PtMgLiSb (space group F4̄3m, no. 216) was studied in N12, where its volume equals 16.6 Å³/atom.
Zn₃MgHg₂S₆ (space group Cm, no. 8) was studied in HSE06 hybrid DFT, where its volume equals 22.3 Å³/atom.
Ti₂CN (space group I4₁/amd, no. 141) was studied in DFT (PBEsol), where its volume equals 9.6 Å³/atom.
Within DFT-LDA, Al₅P₃Se₃ (space group Pmm2, no. 25) is found to have a volume of 21.7 Å³/atom.
Within HSEsol, Cu₂ScInO₂Te₂ (space group P4mm, no. 99) (P = 15 GPa) is found to have a volume of 14.9 Å³/atom.
W₆TiTa (space group P4/mmm, no. 123) was studied in mBEEF, where its volume equals 15.6 Å³/atom.
BSi₂P (space group I4̄2d, no. 122) was studied in MS-PBEl, where its volume equals 15.3 Å³/atom.
AgPtZn₂ (space group Pmmm, no. 47) was studied in r2SCAN meta-GGA, where its volume equals 14.9 Å³/atom.
Within DFT-LDA, Ti2W2N3 (space group I4/mmm) is found to have a volume of 10.4 Å³/atom.
GaMg₂KO₄ (space group I4̄2m, no. 121) was studied in r2SCAN meta-GGA, where its volume equals 13.0 Å³/atom.
HgMg₃Te₄ (space group P4̄3m, no. 215) (under uniaxial strain of -1.5% in the [001] direction) was studied in AM05, where its volume equals 33.9 Å³/atom.
HfPtZn4 (space group P6/mmm) was studied in DFT (PBEsol), where its volume equals 14.9 Å³/atom.
PtBiTe (space group Pmn21) (+1.6% uniaxial strain along [001]) was studied in r2SCAN meta-GGA, where its volume equals 26.6 Å³/atom.
Within r2SCAN meta-GGA, MnKSe₂ (space group I4̄m2, no. 119) is found to have a volume of 26.8 Å³/atom.
Within SevenNet-0 (machine-learned potential), Cu₂CaP₄ (space group I4/mmm, no. 139) is found to have a volume of 18.2 Å³/atom.
AlGa₂Sb₃ (space group P6₃mc, no. 186) was studied in r2SCAN meta-GGA, where its volume equals 29.0 Å³/atom.
AlGa₃PSb₃ (space group Amm2, no. 38) was studied in HISS, where its volume equals 26.3 Å³/atom.
In2AlNAs2 (space group I-4m2) (-0.5% biaxial strain in the (001) plane) was studied in MS1, where its volume equals 21.9 Å³/atom.
Within HSE06+D3(BJ), NbSn2PtSe8 (space group P2/m) is found to have a volume of 23.0 Å³/atom.
Within r2SCAN meta-GGA, AgPtTi₆ (space group Pm3̄, no. 200) is found to have a volume of 16.3 Å³/atom.
InGaAlP3 (space group P63mc) was studied in r2SCAN meta-GGA, where its volume equals 22.1 Å³/atom.
In₄Co (space group Pm3̄m, no. 221) was studied in DFT (PBEsol), where its volume equals 23.8 Å³/atom.
AgAuYCa (space group F4̄3m, no. 216) was studied in MACE-MPA-0 (machine-learned potential), where its volume equals 24.1 Å³/atom.
Within HSE06 hybrid DFT, Bi₂BaS₆ (space group P3̄1m, no. 162) is found to have a volume of 29.9 Å³/atom.
Within HSE06 hybrid DFT, SiGe₄C (space group P3m1, no. 156) is found to have a volume of 18.7 Å³/atom.
InLuP₂O₈ (space group I4̄m2, no. 119) was studied in DFT (PBEsol), where its volume equals 11.3 Å³/atom.
Cu₄Sc₂Mg₂B (space group I4/mmm, no. 139) was studied in HSE06 hybrid DFT, where its volume equals 15.6 Å³/atom.
PtTeO4 (space group I-4) was studied in MACE-MPA-0 (machine-learned potential), where its volume equals 16.3 Å³/atom.
CoTa₂ (space group I4/mcm, no. 140) was studied in r2SCAN+SOC, where its volume equals 15.3 Å³/atom. Measurements on it find a volume of 15.49 Å³/atom (diffraction).
Ni₂PtSi₂ (space group P4/mbm, no. 127) was studied in DFT (PBEsol), where its volume equals 12.0 Å³/atom.
GaInLi₂S₃Se (space group P1, no. 1) was studied in r2SCAN meta-GGA, where its volume equals 22.2 Å³/atom.
Within PET-OMAD-S (machine-learned potential), HfO₂ (space group Pca2₁, no. 29) ((001) plane strained biaxially by -1%) is found to have a volume of 10.8 Å³/atom. Experimentally, unstrained HfO2 (P21/c) has a volume of 11.53 Å³/atom (diffraction).